Calculated properties

Within SevenNet-0 (machine-learned potential), Sr2HfPbO6 (I4/m) is found to have a softest optical mode frequency at q = 0 (negative if unstable) of -106.3 1/cm. Within DFT (LDA), intermetallic Al2PdAu (Fm-3m, No. 225) (lattice fixed to that of Li2PdAu) is found to have a B0 of 297 GPa. Within SevenNet-0+D3(BJ) (machine-learned potential), Mg2PBr (R3m, No. 160) (lattice fixed to that of Mg2AsBr) is found to have an elastic stiffness constant C44 of 7.08 GPa, a Poisson's ratio (Voigt–Reuss–Hill average) of 0.288, a polycrystalline longitudinal sound velocity of 3.874 km s⁻¹, a polycrystalline transverse sound velocity of 2.114 km s⁻¹ and a ΘD (elastic) of 231.2 K. Within DFT-PBE, lead magnesium zinc nitride (PbMgZnN2) (P2/c, No. 13) is found to have a ρ of 7.396 g cm⁻³, a mean distance to the closest neighbouring atom of 2.238 Å, a lattice parameter along the a axis of 6.589 Å, a unit cell dimension b of 7.151 Å, a lattice constant c of 6.193 Å and a lattice parameter β (conventional cell) of 90.13 degrees. Within revTPSS, TlSe-type thallium indium disulfide (I4/mcm, No. 140) (remark: doubtful: it includes the strain energy of another functional's geometry) is found to have a heat of formation of -0.52 eV per atom. Sr2FeTl2O6 (I4/mmm) was studied in PBE+U, where its lattice parameter along the a axis equals 3.883 Å and its lattice constant c equals 22.08 Å. Within PBE+D3(BJ), a freestanding sheet of Sb2SeTe2 (under an in-plane biaxial strain of +1.5%) (remark: doubtful) is found to have a conduction band minimum below the vacuum level of 4.28 eV. Within DFT-PBEsol, ordered Mg0.5Zn0.5Se (R3m, No. 160) is found to have a heat of formation of -0.92 eV per atom. Within GW (G0W0 from PBE), tausonite (strontium titanate) (under uniaxial strain of +1.5% in the [001] direction) is found to have a computed lowest direct bandgap of 3.510 eV. Experiment gives unstrained SrTiO3 (cubic perovskite, Pm-3m) a smallest direct gap of 3.77 eV (single crystal, 300 K, spectroscopic ellipsometry). Within DFT-PBEsol, chromium tungsten vanadium oxide (CrWVO6) (P-421m, No. 113) ((001) in-plane biaxial strain of +2.4%) is found to have a DOS within ~0.4 eV of EF of 0.372 states/eV per atom, a spin polarization around the Fermi energy of 36.66 %, a largest atomic spin magnetic moment of 2.708 μ_B, an E(ε) − E(0) of 13.88 meV atom⁻¹ and a ⟨σ∥⟩ (tension positive) of 9.160 GPa. Within DFT-PBEsol, hafnium ruthenium nitride (HfRuN2) (P3m1, No. 156) (remark: doubtful: the cells may differ in a second way, such as a distortion that only some of them made, so their differences needn't come from the stated change) is found to have a DOS within ~0.2 eV of EF of 0.260 states/eV per atom. Sc2RuBiO6 (R3) (+1.5% biaxial strain in the (0001) plane) was studied in DFT-PBEsol, where its DOS within ~0.2 eV of EF equals 0.493 states/eV per atom, its spin polarization around the Fermi energy equals -97.89 % and its largest atomic spin magnetic moment equals 0.811 μ_B. Within PET-OMat-S (machine-learned potential), LaGe2 (P6/mmm) is found to have a softest optical mode frequency at q = 0 (negative if unstable) of 39.41 1/cm. intermetallic MnRh2Lu (Fm-3m, No. 225) was studied in DFT-PBEsol, where its softest optical mode frequency at q = 0 (negative if unstable) equals 151.4 1/cm. manganese iron titanium oxide (MnFeTi2O6) (R3, No. 146) was studied in MACE-MPA-0 (machine-learned potential) (remark: not the ground state), where its atomic volume equals 11.2 Å³/atom. Al3Ga4N4As3 (Cm, No. 8) was studied in PBE+D4, where its heat of formation equals -0.50 eV per atom.